Computed values

When the (11-20) ordered Mg0.5Cd0.5S surface [R3m] (thickness t = 8.1 Å) is calculated with r2SCAN, the calculated band gap is 2.77 eV.
When the (001) V2WSi6 surface [C222] (thickness t = 6.4 Å) is calculated with HISS, the calculated band gap is 0.00 eV.
When the (11-20) ScCu4P2 surface [R-3m] (thickness t = 5.9 Å) is calculated with HSE06, the calculated band gap is 0.00 eV.
When the (100) surface of Ca2Pd2Cu [Immm] (8.5 Å film) is calculated with HSE06, the calculated band gap is 0.00 eV.
When Hf2IrSi2 [P4/mbm] is calculated with HSE06, the calculated band gap is 0.00 eV.
We ran r2SCAN+SOC on the (110) NbWMo3 surface [I4mm] (thickness t = 4.5 Å) and found that its calculated band gap is 0.00 eV.
We ran r2SCAN on ordered Cd0.5Zn0.5Te [Pmc21] and found that its calculated band gap is 1.40 eV.
When the (11-20) surface of CoAg2Cu [R3m] (6.8 Å film) is calculated with HSE06, the calculated band gap is 0.00 eV.
When a (001) film of CaLaSi2 (about 13 Å thick (on the ordered crystal's own axes)) is calculated with r2SCAN, the calculated band gap is 0.00 eV.
When the (100) surface of Cs2TlCl5 [I4mm] (11.6 Å film) is calculated with HSE06, the calculated band gap is 3.63 eV.
We ran WC on Ga2BP3 [P3m1] and found that its calculated band gap is 0.77 eV.
When PdPtNi4B2 [Amm2] is calculated with AM05, the calculated band gap is 0.00 eV.
When the (101) Mg2NbPd3 surface [P4/mmm] (thickness t = 8.5 Å) is calculated with PBEsol, the calculated band gap is 0.00 eV.
Experimentally, WP2 (Cmc21) has a band gap of 0 eV (a metal, no gap). We ran HISS on orthorhombic WP2 and found that its calculated band gap is 0.00 eV.
When Ag3InSn2 [Cmcm] is calculated with r2SCAN, the calculated band gap is 0.00 eV.
When In0.2Ga0.8N (alloy, P63mc) is measured, the band gap is 2.66 eV (film, 45 nm, band-edge photoluminescence peak). When ordered In0.2Ga0.8N [P1] is calculated with MS0, the calculated band gap is 1.16 eV.
When the (110) Cs2RuCl6 surface [Fm-3m] (thickness t = 7.2 Å) is calculated with HISS, the calculated band gap is 2.81 eV.
When BiSb7 [R3m] is calculated with HSE06, the calculated band gap is 0.00 eV.
We ran HSE06 on the (11-20) ordered SrMg0.5Zn0.5 surface [R3m] (thickness t = 7.1 Å) and found that its calculated band gap is 0.00 eV.
When the (001) ScNi4As2 surface [P42/mnm] (thickness t = 9.3 Å) is calculated with HSE06, the calculated band gap is 0.00 eV.
Experiment gives bulk AgCl (phase not stated) a band gap of 3.2 eV (50 K). When the (11-20) AgCl surface [R3m] (thickness t = 4.2 Å) is calculated with HSE12, the calculated band gap is 3.83 eV.
We ran HISS+SOC on the (010) surface of ScPb2BiO6 [P21/c] (8.8 Å film) and found that its calculated band gap is 2.92 eV.
When the (001) Cd2SiO4 surface [Fddd] (thickness t = 11.8 Å) is calculated with PBEsol, the calculated band gap is 1.38 eV.
We ran PBEsol on the (001) LuNbO4 surface [C2/m] (thickness t = 13.5 Å) and found that its calculated band gap is 3.12 eV.